PET-OMAD-S (machine-learned potential) gives Zn7SeS5Te (space group No. 8) an atomic volume of 20.7 Å3/atom.
PBEsol predicts that InGa7As8 (space group R3m) has an atomic volume of 23.3 Å3/atom.
r2SCAN gives SrCaAu2Ga2 (space group P-3m1) an atomic volume of 23.2 Å3/atom.
Experiment gives YC2 (I4/mmm) a volume of 13.95 Å³/atom (diffraction). SOGGA predicts that alpha-YC2 has an atomic volume of 13.3 Å3/atom.
r2SCAN+D3(BJ) gives CsYHgBr6 (space group No. 149) an atomic volume of 40.2 Å3/atom.
CHGNet 0.3.0 (machine-learned potential) predicts that Ba6InGaO10 (space group No. 121) (+3% isotropic strain within the (001) plane) has an atomic volume of 19.2 Å3/atom.
rev-vdW-DF2 predicts that ScCu2InO4 (space group No. 164) has an atomic volume of 13.4 Å3/atom.
PBEsol predicts that ScCuSe2 (space group No. 12) has an atomic volume of 19.9 Å3/atom.
PBEsol predicts that LaGa6Zn (space group No. 123) has an atomic volume of 19.0 Å3/atom.
PET-OMAD-S (machine-learned potential) gives Tl2Te5 (space group No. 87) an atomic volume of 33.9 Å3/atom.
PBEsol gives Ta3VN2 (space group No. 156) an atomic volume of 12.5 Å3/atom.
When TiC (Fm-3m) is measured, the volume is 10.13 Å³/atom (diffraction). LDA predicts that B1 TiC has an atomic volume of 9.7 Å3/atom.
PET-OMat-S (machine-learned potential) gives Hg2ZnSeTe2 (space group Cm) an atomic volume of 32.2 Å3/atom.
Measurements on unstrained AlN (P63mc) find a volume of 10.43 Å³/atom (diffraction). r2SCAN gives AlN (space group No. 160) (ε_[0001] = +0.8%, uniaxial) an atomic volume of 10.5 Å3/atom.
TPSS predicts that WNi3In2 (space group No. 123) has an atomic volume of 14.3 Å3/atom.
r2SCAN+rVV10+SOC gives Pb2AlNbO6 (space group Fm-3m) an atomic volume of 12.0 Å3/atom.
PET-OMAD-S (machine-learned potential) gives MgTi (space group No. 67) an atomic volume of 19.1 Å3/atom.
In the lab, InVO4 (Cmcm) shows a volume of 13.53 Å³/atom (diffraction). r2SCAN predicts that InVO4-I has an atomic volume of 13.8 Å3/atom.
BEEF-vdW gives SnPbSe2 (space group P63mc) an atomic volume of 36.5 Å3/atom.
HISS predicts that ZrRuCo2C (space group No. 123) has an atomic volume of 11.7 Å3/atom.
r2SCAN predicts that SiCO4 (space group No. 20) has an atomic volume of 10.1 Å3/atom.
r2SCAN+SOC predicts that RbK3N4F2 (space group No. 8) (at 15 GPa) has an atomic volume of 14.2 Å3/atom.
MS-B86bl predicts that V2Rh3 (space group No. 71) has an atomic volume of 13.6 Å3/atom.
In experiments on In (I4/mmm), the volume is 25.49 Å³/atom (diffraction). BEEF-vdW gives In (space group No. 166) an atomic volume of 36.6 Å3/atom.
Experimentally, CrSi2 (P6222) has a volume of 12.02 Å³/atom (diffraction). SCAN gives hexagonal CrSi2 an atomic volume of 11.5 Å3/atom.
LDA gives GaBrI2 (space group No. 12) (at 4.5 GPa) an atomic volume of 29.6 Å3/atom.
r2SCAN predicts that KRhO2 (space group R3m) has an atomic volume of 12.8 Å3/atom.
HSE06 predicts that AuCu2SbS4 (space group No. 121) (ε_[001] = -2%, uniaxial) has an atomic volume of 20.8 Å3/atom.
PBEsol predicts that TiPt4Al (space group No. 65) (+1% isotropic strain within the (001) plane) has an atomic volume of 14.9 Å3/atom.
HSE06 gives Mo3Ge2Si4 (space group No. 21) an atomic volume of 13.7 Å3/atom.
SevenNet-0 (machine-learned potential) gives antiperovskite La3AlC an atomic volume of 28.2 Å3/atom.
PET-OMat-S+D3(BJ) (machine-learned potential) predicts that Li2ZnSiS4 (space group No. 31) has an atomic volume of 18.7 Å3/atom.